DFT results

Formula	Symmetry	Case	Theory	Remark	Volume [Å³/atom]	expt.
Ru₂CuNi	Pmmm	(001) in-plane biaxial strain of +3%	PBE	-	13	-
zinc telluride	-	(001) in-plane biaxial strain of +0.8%	bond-order (force field)	-	28	unstrained ZnTe (F-43m): volume = 28.22 Å³/atom (diffraction)
1T-tin(IV) selenide	P3̄m1	(0001) in-plane biaxial strain of +2%	r2SCAN+rVV10	-	27	unstrained SnSe2 (P-3m1): volume = 25.64 Å³/atom (diffraction)
cubic SrF2	Fm-3m	-	PET-OMat-S (machine-learned potential)	-	17	volume = 15.54 Å³/atom (diffraction)
Hf₂TiS₃Se₃	P3m1	(0001) in-plane biaxial strain of +1.2%	PBE+D3(BJ)	-	22	-
AuAlSbCl	R3m	P = 1.5 GPa	LAK	-	25	-
SrAuBi	P6₃/mmc	(101̄0) in-plane biaxial strain of +1%	PBE	-	31	unstrained SrAuBi (P63/mmc): volume = 28.80 Å³/atom (diffraction)
HZO	Pc	uniaxially strained by +1.5% along [001]	PET-OMat-S (machine-learned potential)	-	12	-
W₂MoO₉	P4/mmm	P = 2.5 GPa	PET-OMAD-S (machine-learned potential)	-	14	-
cadmoselite (cadmium selenide)	-	uniaxially strained by +1% along [0001]	PBEsol	-	28	unstrained CdSe (P63mc): volume = 28.05 Å³/atom (diffraction)
BiSeI	Pnma	-0.8% uniaxial strain along [010]	PET-OMAD-S+D3(BJ) (machine-learned potential)	-	29	unstrained BiSeI (Pnma): volume = 32.34 Å³/atom (293 K, diffraction)
GePbCSn	P3m1	P = 2 GPa	rev-vdW-DF2	-	22	-
GeSiO₄	C2	C2 site ordering, fraction of unlike pairs = 38%	PBE	-	16	-
ditungsten nitride	I4₁/amd	-	PET-MAD-S 1.6 (machine-learned potential)	-	12	-
La₃Al₃N₂O₆	Cm	uniaxially strained by +3% along [010]	PBEsol	-	15	-
K₂AgBiSb₂	P4̄m2	-	PET-MAD-S 1.6 (machine-learned potential)	doubtful: it relaxed to a cell whose proportions differ from the given one's by over 8%	35	-